r²SCAN+D3(BJ) predicts that In₂GaAlAs₂P₂ [Cm] (remark: doubtful: it includes the strain energy of another functional's geometry) has an enthalpy of mixing ΔH_mix from the Cm end members In₂GaAlAs₄ and In₂GaAlP₄ of 3.967 meV/atom.
r²SCAN gives ordered SrS₀.₅Se₀.₅ [R3m] a unit-cell edge length a of 4.274 angstrom, a lattice parameter c of 22.35 angstrom, a crystal density of 4.033 g/cm^3 and an avg. NN distance rNN of 3.058 angstrom.
HSEsol gives IrNiCuAl₃ [P4mm] a N(E) within ~0.2 eV of EF of 0.134 states/eV per atom.
r²SCAN predicts that Mg₃RhGa₂ [Immm] (uniaxial [100] strain of +2%) has a N(E) within ~0.2 eV of EF of 0.425 states/eV per atom.
MS1 gives GeSi₆C [R3m] (external pressure of 5 GPa) a calculated band-gap energy of 0.0 eV.
LDA predicts that PdAl [R3̄m] has a mean atomic volume of 14 Å³ per atom.
HSE06 gives NaAgS [Cmme] an electron band mass of 0.37 m₀.
HSE06+D3(BJ) gives RbSi [P3m1] (remark: doubtful: it includes the strain energy of another functional's geometry) a heat of formation of 0.1 eV per atom.
PET-OMat-S (machine-learned potential) gives strontium thioaluminate [I422] (biaxial ε∥ = -0.8%, (110) plane) a mean atomic volume of 24 Å³ per atom.
PBEsol gives Ta4N3 [I4/mmm] a mean atomic volume of 12 Å³ per atom.
SevenNet-0+D3(BJ) (machine-learned potential) gives Ag₄Au₂TaNbS₈ [P4̄m2] (biaxial ε∥ = -3%, (001) plane) a minimum optical phonon frequency ω_min at the Γ point (imaginary modes negative) of -42.34 cm-1.
rigid-ion Morse (force field) predicts that NiZrO₃ [R3̄] has a VRH shear modulus G of 64.80 GPa, a modulus of elasticity (Hill average) of 171.5 GPa, an elastic stiffness constant C11 of 295.8 GPa, an elastic stiffness constant C12 of 129.1 GPa, an elastic stiffness constant C13 of 98.94 GPa and an elastic stiffness constant C33 of 229.2 GPa.
HSE06 gives Li2HfBr2I4 [C2/m] a mean atomic volume of 39 Å³ per atom.
HSE06 predicts that 3R β-CuCNS [R3m] has a calculated Eg^dir of 3.784 eV. Experimentally, CuCNS (rhombohedral beta-CuCNS, R3m) has a smallest direct gap of 3.84 eV (film, UV-vis absorption).
SevenNet-l3i5 (machine-learned potential) gives SrAgZnSi₂ [I4̄m2] a VRH shear modulus G of 25.66 GPa, a modulus of elasticity (Hill average) of 68.07 GPa, an elastic stiffness constant C11 of 95.88 GPa, an elastic stiffness constant C12 of 35.48 GPa, an elastic stiffness constant C13 of 55.28 GPa and an elastic stiffness constant C33 of 114.4 GPa.
HLE17 predicts that Cu₄TiTe₄ [I4̄2m] has a calculated Eg^dir of 1.213 eV.